cubic Rh-Ru compound RhRu in Pm-3m was studied in optB88-vdW, where its calculated bandgap equals 0.00 eV.
trigonal Ba3P2O2Te6 in P-3m1 was studied in HSE03, where its calculated bandgap equals 0.28 eV.
Within GW (G0W0@r²SCAN), HgGa4P4Se in R3m is found to have a calculated bandgap of 1.63 eV.
Within DFT (LDA), BaSr3H4P4 in Imm2 is found to have a calculated bandgap of 0.74 eV.
Within rVV10, La2I5Br in Amm2 is found to have a calculated bandgap of 1.79 eV.
Within hybrid DFT (HSE06), rhombohedral CdSiO3 in R-3 is found to have a calculated bandgap of 4.19 eV. Experiment gives CdSiO3 (P21/c) a band gap of 5.1 eV (powder, 10 K, synchrotron UV-VUV luminescence excitation edge).
ZrHfZn in I4mm (on the lattice of ZrTiZn) was studied in DFT (r2SCAN), where its calculated bandgap equals 0.00 eV.
Within HISS+SOC, tetragonal rubidium magnesium antimonide RbMg4Sb3 in P4/mmm (at 2 GPa) is found to have a calculated bandgap of 1.21 eV.
Within hybrid DFT (HSE06), monoclinic Zn4SSe3 in Cm (-1% biaxial strain in the (001) plane) is found to have a calculated bandgap of 2.58 eV.
Within DFT (r2SCAN), rhombohedral magnesium cadmium zinc oxide Mg2CdZnO4 in R-3m is found to have a calculated bandgap of 2.40 eV.
Within DFT (LDA), hexagonal tungsten tantalum silicide WTaSi2 in P-6m2 is found to have a calculated bandgap of 0.00 eV.
WRu2Cu in Cmcm was studied in optB88-vdW, where its calculated bandgap equals 0.00 eV.